Computed values

crystal  symmetry  system  functional  remark  result  measured
hafnium disulfide  -  2D slab, 180°-twisted bilayer, S-on-Hf stacking  DFT (LDA)  -  calculated band-gap energy 0.9 eV  -
YTaSiGe  Pc  2 + 2 superlattice  DFT-PBE  -  calculated band-gap energy 0.0 eV  -
tungsten(VI) oxide  Pm-3m  -  DFT-PBE  -  lattice constant a 3.834 Å; theoretical density 6.829 g/cm3; ⟨dNN⟩ 1.917 Å; mean interatomic distance between tungsten and its 6 nearest neighbouring atoms 1.917 Å  a = 3.772 Å (powder); WO3 (P21/c): density 7.27 g/cm³
tin disulfide  -  2D slab, bilayer, 0° twist, S atop S  PBEsol+D3  -  conduction band minimum below the vacuum level 5.4 eV  -
Co2Pd2BiSbAs2  Pmm2  2 + 2 superlattice  DFT-r2SCAN  -  theoretical density 9.594 g/cm3; ⟨dNN⟩ 2.506 Å; lattice constant a 3.795 Å; cell length b 5.424 Å; c 13.64 Å; mean interatomic distance between antimony and its 6 nearest neighbouring atoms 2.625 Å  -
PtSe2  -  sheet, two layers, parallel, Se over a deeper Se  HSEsol  -  calculated lowest direct bandgap 1.276 eV  -
Sn4SSe2Te  Pmmm  -  DFT-r2SCAN  -  lattice constant a 4.276 Å; cell length b 6.090 Å; c 8.552 Å; theoretical density 5.908 g/cm3; ⟨dNN⟩ 2.978 Å; mean interatomic distance between tin and its 6 nearest neighbouring atoms 3.032 Å  -
Sn2PbBaO6  P4/mmm  -  HSE06@PBE  -  calculated band-gap energy 2.9 eV  -
Zn2CdMgS4  P3m1  (1+1) SL  DFT (LDA)  -  formation energy from the elements -1.0 eV per atom  -
Al2SbAs  P-4m2  1 + 1 superlattice  GW (G0W0 from PBE)  -  calculated band-gap energy 1.1 eV  -
Ga3AlSb2As2  Pmm2  2 + 2 superlattice  DFT-r2SCAN  -  effective mass of electrons 0.05 mₑ  -
In2Ga2Sb3As  Pm  2 + 2 superlattice  DFT (LDA)  -  volume per atom 29 Å3/atom  -
BiInPBr  -  2D slab, 180°-twisted bilayer, Bi-on-In stacking  DFT (LDA)  doubtful  electronic density of states near the Fermi level (within about 0.2 eV) 0.195 states/eV per atom  -
Ga3InAs2P2  Pm  (2+2) SL  PBE+D4  -  volume per atom 23 Å3/atom  -
CdInAlS4  -  sheet, two layers, parallel, S over S  PBE+D3(BJ)  -  bilayer E_bind per unit area 0.172 J/m^2  -
SnBiSbTe4  -  sheet, two layers, parallel, Te over a deeper Te  rVV10  -  lattice constant a 4.456 Å; ⟨dNN⟩ 3.137 Å; distance between the outermost atomic planes 25.44 Å; center-to-center interlayer distance 14.11 Å  -
Li2Mg2BiAs  Pmm2  3 + 3 superlattice  DFT (LDA)  -  electronic density of states near the Fermi level (within about 0.4 eV) 0.140 states/eV per atom  -
SrPbBiTaO6  Cm  1 + 1 superlattice  HSEsol  -  calculated band-gap energy 2.9 eV  -
In3Mg3Ge2  Pm  -  DFT-PBE  -  volume per atom 23 Å3/atom  -
CuCoP4  P-1  -  MACE-MPA-0 (machine-learned potential)  -  Hill-averaged shear modulus GH 49.61 GPa; Hill-averaged Young's modulus 130.8 GPa; maximum zone-centre vibrational frequency of the computational cell 404.1 cm-1  -
WSiC2  P63mc  -  DFT (LDA)  -  electronic density of states near the Fermi level (within about 0.4 eV) 0.394 states/eV per atom  -
TaInSe2  P-6m2  -  AM05  -  volume per atom 23 Å3/atom  -
HfTiCN  P3m1  1 + 1 superlattice  DFT-PBE  -  electronic density of states near the Fermi level (within about 0.4 eV) 0.370 states/eV per atom  -
CoRuO3  R3c  -  WC  not the ground state  magnetic moment 0.0 μ_B/atom  -
silicon ditelluride  -  2D slab, 2L, θ = 180°, Te atop Te  DFT (LDA)  -  electronic density of states near the Fermi level (within about 0.2 eV) 0.461 states/eV per atom  -
scandium tantalate  Cmmm  -  DFT-r2SCAN  doubtful  effective mass of electrons 0.87 mₑ  -
LiAlPBr  P63mc  -  MACE-MPA-0 (machine-learned potential)  -  volume per atom 26 Å3/atom  -
Co2Ir2PtRu  Pm  (2+2) SL  SevenNet-l3i5 (machine-learned potential)  -  formation energy from the elements 0.0 eV per atom  -
CoZrHfP  P-1  (2+2) SL  DFT-PBE  -  electronic density of states near the Fermi level (within about 0.4 eV) 0.796 states/eV per atom  -
AlBNP  P-6m2  -  PBE+D3(BJ)  -  volume per atom 14 Å3/atom  -
SnGeS2Se2  P3m1  (1+1) SL  PET-MAD-S 1.6+D3(BJ) (machine-learned potential)  -  volume per atom 23 Å3/atom  -
NiCoGeSi  Pmm2  -  DFT (LDA)  -  electronic density of states near the Fermi level (within about 0.4 eV) 0.536 states/eV per atom  -